Crystal	Space group	System	Method	Remark	Result	experiment
CdZnSc4O8	F-43m	at 20 GPa	CHGNet 0.3.0 (machine-learned potential)	-	volume 11.5 Å³ per atom	-
Zn2GaSi	Fm-3m	at 12 GPa	PBEsol	-	volume 14.1 Å³ per atom	-
monoclinic SnIn intermetallic	#12	in the AgIn lattice	PBEsol	doubtful	mean Fermi velocity 14.65 10⁵ m/s	-
rock-salt InN	Fm-3m	+0.8% uniaxial strain along [001]	PBEsol	-	lowest optical phonon at the zone centre (negative if imaginary) 251.8 cm⁻¹	-
InAl3O6	R3	+2.4% biaxial strain in the (0001) plane	HSE06@PBE	-	computed band gap 5.01 eV	-
antifluorite Na2S	#225	ε_biax = +1% in the (001) plane, all other strains zero	GW (G0W0 from PBE)	-	computed smallest direct gap 4.077 eV	-
trigonal WCrN2 (tungsten chromium nitride)	#156	in the WMoN2 lattice	PBE	-	net moment 0.48 μB per atom	-
tetragonal LaScAl2O6 (lanthanum scandium aluminum oxide)	#121	-	r2SCAN	-	energy of formation -3.48 eV per atom	-
tetragonal O6 Se1 W1	#99	-	PBEsol	-	elastic constant C44 39.81 GPa; Poisson's ratio (Hill average) 0.231; longitudinal speed of sound in a polycrystal 5.796 km/s; transverse speed of sound in a polycrystal 3.428 km/s; elastic Debye temperature 480.9 K	-
tetragonal ZrS (zirconium sulfide)	#129	-	r2SCAN	-	lattice constant a 3.600 Å; lattice constant c 5.556 Å; density 5.685 g/cm³; mean distance to the nearest neighbour 2.618 Å; shortest distance from Zr to its first shell of neighbours 2.618 Å; longest distance from Zr to its first shell of neighbours 2.876 Å	a = 3.55, c = 6.31 Å (diffraction)
trigonal InF3 (indium fluoride)	#164	in the LuF3 lattice	HSE06	-	computed band gap 5.29 eV	unstrained InF3 (R-3c): band gap 8.2 eV
orthorhombic CuBiH4 (copper bismuth hydride)	#65	external pressure of 2 GPa	PBE	-	computed band gap 0.00 eV	-
tetragonal EuRh2As2 (europium rhodium arsenide)	#139	in the EuFe2As2 lattice	PBE	-	mean distance to the nearest neighbour 2.570 Å; mean distance from the Rh site to its 4 nearest neighbours 2.441 Å	-
WC-type HfN	-	-	SevenNet-0 (machine-learned potential)	-	volume 12.0 Å³ per atom	HfN (Fm-3m): volume 11.53 Å³/atom (diffraction)
Fe2 Ge1 I2 Pb1	-	freestanding sheet	PBE	-	mean distance to the nearest neighbour 2.670 Å; height between the outermost atoms 8.969 Å; lattice constant a 3.712 Å; mean distance from the Fe site to its 6 nearest neighbours 2.703 Å	-
tetragonal KGdIr2Se6 (potassium gadolinium iridium selenide)	#123	ε_biax = -1.2% in the (001) plane	PBE	-	lattice constant a 4.766 Å; lattice constant c 10.41 Å; density 7.407 g/cm³; mean distance to the nearest neighbour 2.655 Å; shortest distance from Se to its first shell of neighbours 2.398 Å; longest distance from Se to its first shell of neighbours 3.370 Å	-